YGaAlN₃ (yttrium gallium aluminum nitride) [P2₁] by WC => calculated electronic band gap 2.4 eV
rock-salt sodium fluoride(0 0 1) surface, slab thickness = 9.4 Å by HSE06@PBE => calculated electronic band gap 7.7 eV; vs measured: bulk NaF (Fm-3m): band gap = 11.5 eV
potassium bismuth sulfide(112̄0) surface [R3̄m], slab thickness = 8.2 Å by PBE0@PBE => calculated electronic band gap 3.4 eV; vs measured: bulk KBiS2 (R-3m): band gap = 1.55 eV (powder, diffuse reflectance)
CoPtSi₂ (cobalt platinum silicide), thin film exposing the (010) face, ca. 12 Å thick, in the ordered crystal's own setting, outermost Pt sites occupied by Ir by vdW-DF-cx => calculated electronic band gap 0.0 eV
Ge₂PBr [Pmn2₁], 2D form, 1 ML by HSE06@PBE => calculated electronic band gap 1.7 eV
V₂Cl₃Br₃, 2D form by rVV10 => calculated electronic band gap 0.0 eV
CuAg2TaS2Te2 [Cmm2] by r²SCAN => calculated electronic band gap 1.6 eV
Pb2Ge2Se2STe3 [Cm] by LDA => calculated electronic band gap 0.0 eV